Simulation summary

* CdS (R3m, No. 160), temperature: 300: Boltzmann equation in r²SCAN orientationally averaged κ_lat at room temperature from r2SCAN 10.4 W/m·K, lattice thermal conductivity along the least conductive direction at room temperature (BTE, r2SCAN) 10.30 W/m·K, r2SCAN Boltzmann-transport lattice thermal conductivity anisotropy (highest/lowest direction) at room temperature 1.02, mean ratio of phonon line width to phonon frequency at room temperature (DFT-BTE, r2SCAN) 0.80 %, coherence fraction κC/(κP + κC) at room temperature from r2SCAN BTE calculations 1.76 %; vs experiment: CdS (P63mc): thermal conductivity = 20 W/(m K) (283 K, handbook value)
* Y₃ScSi₄O₁₄ (P2, No. 3), temperature: 300: Boltzmann equation in r²SCAN orientationally averaged κ_lat at room temperature from r2SCAN 6.4 W/m·K, lattice thermal conductivity along the least conductive direction at room temperature (BTE, r2SCAN) 4.72 W/m·K, r2SCAN Boltzmann-transport lattice thermal conductivity anisotropy (highest/lowest direction) at room temperature 1.63, mean ratio of phonon line width to phonon frequency at room temperature (DFT-BTE, r2SCAN) 1.62 %, coherence fraction κC/(κP + κC) at room temperature from r2SCAN BTE calculations 6.79 %